Na3Cl2I (space group P-3m1), +1.6% biaxial strain in the (0001) plane
functional: PBE
volume: 27 Å^3/atom

ordered Hf0.5Zr0.5O2 (space group Pc, #7), under biaxial strain of -1% in the (100) plane
functional: PBEsol
me*: 1.64 m0

BC2As (space group Pmm2, #25)
functional: revPBE
formation enthalpy: 0.6 eV/atom

β-tin elemental silicon
functional: GFN1-xTB (tight binding)
mean density of states in a window of roughly ±0.2 eV centred on EF: 0.535 states/eV per atom
⟨vF⟩: 7.965 10⁵ m/s
energy difference ΔE relative to the diamond-type (A4) structure: 399.4 meV/atom

thortveitite-type In2Ge2O7 (space group C2/m), at 12 GPa
functional: revPBE
me*: 0.24 m0

Cu4GaAsO8 (space group I-4m2, #119)
functional: PET-OMat-S (machine-learned potential)
volume: 12 Å^3/atom

ordered ScSbSe0.5Te2.5 (space group Cm, #8)
functional: PBE+D3(BJ)
average of the 5 shortest interatomic distances from the Sc site: 2.922 angstrom

In4AuSb5 (space group R3m, #160)
functional: PET-OMat-S (machine-learned potential)
bulk modulus K: 40 GPa

fluorite-type cobalt disilicide (space group Fm-3m, #225), under biaxial strain of -1.2% in the (001) plane
functional: r2SCAN
mean density of states in a window of roughly ±0.2 eV centred on EF: 0.319 states/eV per atom
⟨vF⟩: 7.864 10⁵ m/s
ΔE vs. the undeformed cell: 2.325 meV/atom
average in-plane normal stress (+ tensile, − compressive): -2.569 GPa

ordered Si0.5Ge0.25Sn0.25 (space group Pmma, #51), uniaxial strain ∥ [100]: +0.8%
functional: LDA
volume: 23 Å^3/atom

VHfTaS6 (space group P3m1, #156), uniaxial strain ∥ [1-100]: +2%
functional: PBE+D3(BJ)
lattice parameter c: 16.89 angstrom
mass per unit volume: 5.843 g/cm³
average nearest-neighbor distance ⟨dNN⟩: 2.454 angstrom
shortest V nearest-neighbour distance: 2.385 angstrom
longest V–neighbour distance in the first coordination sphere: 2.411 angstrom
mean transverse strain ε_trans: -0.351 %

Fe2Ni (space group Cmcm, #63)
functional: MEAM (force field)
remark: doubtful: it relaxed to a cell whose proportions differ from the given one's by over 8%
volume: 12 Å^3/atom

In4PAs2Sb (space group Amm2), +2.25% shear strain between [001] and [100]
functional: SevenNet-0 (machine-learned potential)
ΔE vs. the undeformed cell: 0.805 meV/atom
shear stress τ: 0.377 GPa

VReS2Te2 (space group P-6m2, #187), under biaxial strain of -1.5% in the (0001) plane
functional: PBE+D3(BJ)
calculated Eg: 0.0 eV

GST-124 (GeSb2Te4), ultrathin sheet
functional: MACE-MPA-0 (machine-learned potential)
lowest optical-branch frequency at the BZ center (negative for an imaginary mode): 26.83 1/cm

Cs3CoO3 (space group P21/c)
functional: PBE+U
cell parameter a: 8.002 angstrom
length of lattice vector b: 13.47 angstrom
lattice parameter c: 7.247 angstrom
conventional-cell β: 113.0 degrees

Pt3Zn3Sn2 (space group P-6m2, #187)
functional: PBEsol
volume: 17 Å^3/atom

Sc2In2Al3N7 (space group R3m)
functional: LDA
remark: doubtful: it includes the strain energy of another functional's geometry
formation enthalpy: -1.3 eV/atom

GaAl2P3 (space group Cmc2_1, #36), Cmc21 chemical order, 56% hetero-pairs
functional: HSE06@PBE
calculated lowest direct bandgap: 2.487 eV

Ba2SnRuO6 (space group P4/mmm, #123)
functional: SevenNet-l3i5 (machine-learned potential)
bulk modulus K: 146 GPa

Ge5Si9 (space group Cm), +1.2% shear strain between [001] and [010]
functional: PW91
me*: 0.26 m0

Fe2AsI (space group P-6m2), on the lattice of Fe2AsBr
functional: PBEsol
average nearest-neighbor distance ⟨dNN⟩: 2.411 angstrom
average of the 6 shortest interatomic distances from the I site: 2.741 angstrom

trigonal Te (space group P3121)
functional: PBE
volume: 35 Å^3/atom
experimental value: volume 33.94 Å³/atom (diffraction)

SiGe5P8 (space group Pm)
functional: SevenNet-0 (machine-learned potential)
volume: 23 Å^3/atom